* B1 cadmium sulfide: PBEsol volume 19.7 Å³ per atom [lab value: CdS (F-43m): volume = 24.81 Å³/atom (diffraction)]
* TiCoAl (P-62m, No. 189): PBEsol volume 13.3 Å³ per atom
* zinc germanium phosphide (ZnGeP2) (R3m, No. 160): PBEsol volume 19.9 Å³ per atom [lab value: ZnGeP2 (I-42d): volume = 20.05 Å³/atom (diffraction)]
* AgCuAl3 (Imm2, No. 44): PET-OMat-S (machine-learned potential) volume 15.5 Å³ per atom